DFT results

| Compound | Space group | System | Method | Volume [Å³ per atom] | observed |
|---|---|---|---|---|---|
| SrLaAg2Sb2 | P-3m1 | - | r2SCAN+SOC | 28 | - |
| monoclinic HfZr₂BC | C2/c | - | HSE06 | 16 | - |
| hexagonal Hf₂S | P6₃/mmc | biaxial ε∥ = -2.4%, (101̄0) plane | r2SCAN | 19 | - |
| tetragonal WPtAg | P4/nmm | - | PBEsol | 16 | - |
| hexagonal ScPt₂Al | P6₃/mmc | - | TM | 17 | - |
| AlSb | P63/mmc | - | LDA | 23 | AlSb (F-43m): volume = 28.86 Å³/atom (diffraction) |
| cubic AgPtCu₄ | F4̄3m | - | EAM (force field) | 13 | - |
| tetragonal Hf₂Nb₂Cu | I4/mmm | - | HSE06 | 19 | - |
| hexagonal Mo₃N | P6₃22 | - | LDA | 13 | - |
| rhombohedral In₄PSb₃ | R3m | biaxial ε∥ = -4.5%, (0001) plane | PET-OMAD-S (machine-learned potential) | 30 | - |
| Ca2STe | P4/mmm | - | SG4 | 27 | - |
| Cs2AlVTe4 | C2 | - | HSE06 | 43 | - |